ordered Sn0.5Si3.5C (space group Cm), -1.6% (001) biaxial strain / HSE06 hybrid DFT (remark: doubtful) / calculated smallest direct gap 0.759 eV
Pt3Ti2ZrSi3 (space group P3m1), +1% (0001) biaxial strain / GLLB-SC / calculated smallest direct gap 2.044 eV
Ga2In4Sb3As3 (space group P-4m2) / LAK / calculated smallest direct gap 0.187 eV
thoreaulite (Ta2SnO6) / r2SCAN meta-GGA / calculated smallest direct gap 2.422 eV
Ga4B3N7 (space group R3) / HSE06 hybrid DFT / calculated smallest direct gap 5.036 eV
CdZnSe2 (space group P3m1), on the lattice of CdZnS2 / WC / calculated smallest direct gap 0.863 eV; vs measured: unstrained CdZnSe2 (alloy, F-43m): band gap 2.1 eV (experimental value quoted from Adachi's 2009 compilation)
C6H22Br4N2Sn (space group P-1), under 1 GPa / HSE06+D3(BJ) / calculated smallest direct gap 5.274 eV / hole mass (harmonic mean over directions) 2.504 m_e
AlNaS2 (space group R-3m), keeping the AgAlS2 lattice / HSE06 hybrid DFT / calculated smallest direct gap 2.725 eV / hole mass (harmonic mean over directions) 0.732 m_e
Rh4Zr4Sb3As (space group P-43m) / HSE06 hybrid DFT / calculated smallest direct gap 1.635 eV / hole mass (harmonic mean over directions) 0.360 m_e
ilmenite cadmium metastannate (space group R-3), uniaxial [1-100] strain of +2.4%, laterally clamped / GW (G₀W₀@HSE06) / calculated smallest direct gap 2.983 eV; vs measured: unstrained CdSnO3 (ilmenite, R-3): band gap 3.07 eV
CaPdSe2O6 (space group C2/c) / DD-RSH-CAM / calculated smallest direct gap 5.395 eV
CdRb2GeTe4 (space group I-42m) / HSE06 hybrid DFT / calculated smallest direct gap 1.734 eV / hole mass (harmonic mean over directions) 0.753 m_e
PbGeO3 (space group Pmmn) / rev-vdW-DF2 / calculated smallest direct gap 2.491 eV
Mo2TiHfO10 (space group P-1) / RS-DDH / calculated smallest direct gap 4.516 eV
Bi3SbSeTe5 (space group Pm) / mTASK / calculated smallest direct gap 0.845 eV
MgSiN2 (space group Cm) / DFT (PBEsol) / calculated smallest direct gap 2.409 eV; vs measured: MgSiN2 (Pna21): smallest direct gap 6.35 eV (film, optical transmittance)